Calculated properties

According to DFT (PBE), I3 K1 Sr1 (P4/mbm, No. 127) has an energy of formation of -1.70 eV per atom.
At the GFN1-xTB (tight binding) level, N11 Si6 Y3 (P4bm, No. 100) ((110) in-plane biaxial strain of -1.5%) shows a calculated band gap of 0.52 eV.
At the DFT (PBE) level, wurtzite magnesium telluride ((0001) in-plane biaxial strain of +0.5%) shows a lowest optical phonon at the zone centre (negative if imaginary) of 39.97 cm⁻¹, a mean electronic relative permittivity of 5.540, a long-wavelength refractive index (mean over directions) of 2.354 and a birefringence (extraordinary less ordinary index) of 0.024.
At the DFT (PBEsol) level, ordered PbSe$_{0.5}$Te$_{0.5}$ (P$\bar{6}$m2, No. 187) (at a pressure of 8 GPa) shows a density of 7.856 g/cm³, a mean distance to the nearest neighbour of 2.894 Å and a mean distance from the Pb site to its 4 nearest neighbours of 2.924 Å.
According to PBE+D3(BJ), ordered Cd$_{0.5}$Hg$_{0.5}$BrI (P$\bar{4}$m2, No. 115) ((001) in-plane biaxial strain of -3%) (remark: without LO-TO splitting) has a top optical phonon of 177 cm⁻¹.
According to DFT-LDA, ordered Ta$_{0.5}$Nb$_{0.5}$As$_{0.5}$P$_{0.5}$ (Imm2, No. 44) ((100) in-plane biaxial strain of +0.5%) (remark: doubtful: the k-mesh, or the interpolation on it, may be too coarse) has a density of states within about 0.2 eV of the Fermi level of 0.146 states/eV per atom.
At the PBEsol+D3(BJ) level, Janus SnSSe (P3m1) (+0.5% biaxial strain in the (0001) plane) shows a hole mass (harmonic mean over directions) of 0.537 m_e, an energy relative to the unstrained cell of 0.414 meV/atom and a mean in-plane stress, positive in tension of 0.665 GPa.
At the RPBE level, ZnTe (R3m) shows an energy of formation of -0.39 eV per atom. In the lab, ZnTe (F-43m) shows a formation enthalpy of -119.3 kJ/mol (298 K).
According to PET-OMAD-S (machine-learned potential), LaY5O9 (Cm) (-0.8% biaxial strain in the (001) plane) has a volume of 13.9 Å³ per atom.
At the EAM (force field) level, Al4 Ni1 Pt3 (R3, No. 146) ((0001) in-plane biaxial strain of -0.5%) (remark: without LO-TO splitting) shows a top optical phonon of 317 cm⁻¹.
At the r²SCAN+rVV10 level, indium antimonide-I (+0.5% [111] uniaxial strain) (remark: doubtful: so small a gap may close between the k-points) shows a calculated band gap of 0.06 eV. In experiments on unstrained InSb (zinc blende, F-43m), the band gap is 0.23 eV (literature experimental data extrapolated to 0 K).
At the DFT (PBEsol) level, ordered Sn$_{0.25}$Ge$_{0.125}$Si$_{0.625}$ (R3m, No. 160) ((100) in-plane biaxial strain of +1%) shows a lattice constant c of 80.51 Å, a density of 3.891 g/cm³, a mean distance to the nearest neighbour of 2.432 Å, a shortest distance from Sn to its first shell of neighbours of 2.537 Å, a longest distance from Sn to its first shell of neighbours of 2.666 Å and a strain normal to the (100) plane of -0.603 %.
According to DFT (PBEsol), Al3 Ga1 In2 N6 (Cm, No. 8) (remark: doubtful: it includes the strain energy of another functional's geometry) has an energy of formation of -0.80 eV per atom.
At the DFT (PBE) level, As1 K1 Mg1 (P4/nmm, No. 129) shows a calculated smallest direct gap of 1.164 eV.
According to DFT (PBEsol), ZnReS4 (P2/m) (at 9 GPa) has a lattice constant a of 4.599 Å, a lattice constant b of 3.580 Å, a lattice constant c of 5.649 Å, a density of 6.783 g/cm³, a mean distance to the nearest neighbour of 2.231 Å and a shortest distance from Re to its first shell of neighbours of 2.295 Å.
At the DFT (PBEsol) level, CaZrCd4Sb4 (P2/m) shows a lattice constant a of 7.000 Å, a lattice constant b of 5.056 Å, a lattice constant c of 7.451 Å, a density of 6.726 g/cm³, a mean distance to the nearest neighbour of 2.920 Å and a β of the conventional cell of 91.26 °.